Task: estimate the LDA result for Pb3P2As4Cl4 [P3m1] (remark: doubtful).
Answer: near-Fermi-level density of states (DOS, window half-width ≈ 0.4 eV) 0.229 states/eV per atom

Task: estimate the SevenNet-l3i5 (machine-learned potential) result for HgZnSe2 [P3m1].
Answer: ΔE_f -0.42 eV per atom

Task: estimate the GFN1-xTB (tight binding) result for rhombohedral Bi2Se3 [R-3m] (-0.8% biaxial strain in the (0001) plane).
Answer: average volume per atom 25.5 Å^3/atom
In the lab, unstrained Bi2Se3 (R-3m) shows a volume of 28.38 Å³/atom (diffraction).

Q: What does HSE06@PBE give for B1 ZnO?
A: The calculated band gap is 2.58 eV.
Measurements on ZnO (hexagonal (C6v)) find a band gap of 3.44 eV (single crystal, direct).

Q: What does PET-OMat-S (machine-learned potential) give for Mn [Fm-3m, No. 225]?
A: The bulk elastic modulus is 75 GPa.
In experiments on Mn (α, I-43m), the bulk modulus is 120 GPa.

Q: What does PBEsol give for Li4GeO4 [P-1, No. 2]?
A: The D_calc is 3.091 g/cc, the mean distance to the closest neighbouring atom is 1.849 Å, the cell parameter a is 5.135 Å, the b-axis length is 5.162 Å, the unit-cell parameter c is 7.624 Å and the mean Ge-site bond distance (CN = 4) is 1.768 Å.

Task: estimate the PBE result for BiPTa2O4S4 [Cm, No. 8].
Answer: ΔE_f -1.40 eV per atom

Task: estimate the PBE result for PbSiGe2 [Cm, No. 8] (P1 ordering, 50% unlike pairs).
Answer: ΔE_f 0.24 eV per atom

Task: estimate the PBEsol result for AlMg [R-3m, No. 166] (+1% [1-100] uniaxial strain).
Answer: average volume per atom 19.3 Å^3/atom

Task: estimate the r2SCAN result for Sc3BN4 [P21/m].
Answer: ΔE_f -1.60 eV per atom

Q: What does Stillinger-Weber (force field) give for Zn2SeTe [P2] (+2.4% biaxial strain in the (100) plane, other dimensions held) (remark: doubtful: it relaxed to a cell whose proportions differ from the given one's by over 8%)?
A: The E(ε) − E(0) is 20.51 meV per atom and the mean in-plane stress σ_∥ (positive = tensile) is 4.728 GPa.

Q: What does MACE-MPA-0 (machine-learned potential) give for SnAgNi2 [Fm-3m, No. 225] (remark: without LO-TO splitting)?
A: The highest phonon wavenumber at q = 0 (without LO–TO splitting) is 166 cm⁻¹.

Task: estimate the LDA result for HfLi2O3 [C2/m, No. 12] ((001) plane strained biaxially by +2%).
Answer: lowest Γ-point phonon frequency excluding acoustic modes (imaginary reported as negative) 195.8 cm⁻¹, orientationally averaged electronic relative permittivity ε_r,∞ 3.782 and orientationally averaged refractive index in the long-wavelength limit 1.945

Q: What does PBE give for Ni3Mg2P [R-3m, No. 166]?
A: The average volume per atom is 13.0 Å^3/atom.

Q: What does PBE give for ScInN2 [R-3m] (-1% biaxial strain in the (10-10) plane) (remark: without LO-TO splitting)?
A: The highest phonon wavenumber at q = 0 (without LO–TO splitting) is 574 cm⁻¹.

Task: estimate the RPBE result for a two-dimensional structure of PtSnS2Se2 (biaxial in-plane strain ε = +1.2%).
Answer: electron band mass 0.55 m0

Task: estimate the PET-OMat-S (machine-learned potential) result for MnTiMg2O6 [P4/mmm, No. 123] (remark: not the ground state).
Answer: average volume per atom 10.9 Å^3/atom

Task: estimate the PBE+SOC result for Si3CGe2 [Imm2, No. 44] ((001) plane strained biaxially by +3%).
Answer: near-Fermi-level density of states (DOS, window half-width ≈ 0.2 eV) 0.076 states/eV per atom

Task: estimate the r2SCAN result for NbMnSi2 [P21, No. 4] (+1.6% [010] uniaxial strain).
Answer: near-Fermi-level density of states (DOS, window half-width ≈ 0.2 eV) 0.445 states/eV per atom, spin polarization ratio near the Fermi energy 11.51 % and maximum local spin moment 2.494 Bohr magnetons

Q: What does PBEsol give for Ga3Al3N4As2 [P3m1, No. 156] ((0001) plane strained biaxially by +1.6%)?
A: The cell parameter a is 3.441 Å, the unit-cell parameter c is 16.96 Å, the D_calc is 4.735 g/cc, the mean distance to the closest neighbouring atom is 2.002 Å, the shortest As nearest-neighbour distance is 2.324 Å and the maximum first-shell As–neighbour separation r_max is 2.476 Å.

Q: What does PBEsol give for R8 Ge?
A: The bulk elastic modulus is 65 GPa.
Measurements on Ge (diamond, Fd-3m) find a bulk modulus of 77.8 GPa (single crystal, from stiffness constants).

Task: estimate the PBE result for PbTiSr2O6 [P4/mmm, No. 123] (remark: doubtful: the gap is so narrow that the bands may be inverted).
Answer: hole effective mass (harmonic mean over directions) 0.553 m0

Task: estimate the PBEsol+D3(BJ) result for α-HgS ((10-10) plane strained biaxially by -2.25%).
Answer: lowest Γ-point phonon frequency excluding acoustic modes (imaginary reported as negative) 53.58 cm⁻¹

Q: What does PBEsol give for NbAlCr2Se6 [R3, No. 146] ((0001) plane strained biaxially by +1.5%)?
A: The cell parameter a is 6.451 Å, the unit-cell parameter c is 16.54 Å, the D_calc is 5.829 g/cc, the mean distance to the closest neighbouring atom is 2.507 Å, the shortest Se nearest-neighbour distance is 2.488 Å and the maximum first-shell Se–neighbour separation r_max is 2.645 Å.